DD-r²SCANH with spin-orbit coupling run on CdGeO3 ilmenite finished: calculated E_gap = 4.39 eV
HSE06 run on Cs2BaF4 (I4/mmm) finished: calculated E_gap = 7.05 eV
HSE06 run on Tl2TeCl6 (Fm-3m, cubic) finished: calculated E_gap = 3.19 eV
r2SCAN run on Cs2LuCuBr6 (Fm-3m, cubic) finished: calculated E_gap = 2.35 eV
HSE06 run on Tl5BiO4 (P2/m, monoclinic) finished: calculated E_gap = 0.32 eV
HSE06 run on Nd3GaO6 (Cmc21, orthorhombic) (remark: 4f levels left out) finished: calculated E_gap = 5.29 eV
HSE06 run on rosiaite-type CaSb2O6 finished: calculated E_gap = 4.75 eV [experimental value: band gap 3.6 eV (layered structure)]
r2SCAN run on BaHfWO6 (P312) finished: calculated E_gap = 3.77 eV
r²SCAN+rVV10 run on vacancy-ordered double perovskite Rb2PtI6 finished: calculated E_gap = 0.45 eV [experimental value: band gap 1.33 eV (powder)]
HSE06 run on monoclinic Ag2CO3 finished: calculated E_gap = 2.06 eV [experimental value: band gap 2.5 eV (monoclinic)]
evGW0 run on CsAuSe2 (P4/mbm, tetragonal) finished: calculated E_gap = 2.00 eV
HSE06 run on NiRuP4 (P21) finished: calculated E_gap = 0.53 eV
r2SCAN run on K2SrMgI6 (Cmc21, orthorhombic) finished: calculated E_gap = 4.17 eV
r2SCAN run on CaRh6SiP3 (P-6m2, hexagonal) finished: calculated E_gap = 0.00 eV
r2SCAN run on PtCdIn (P4/nmm, tetragonal) finished: calculated E_gap = 0.00 eV
HSE06 run on LiNbMoO6 (R3, rhombohedral) finished: calculated E_gap = 4.10 eV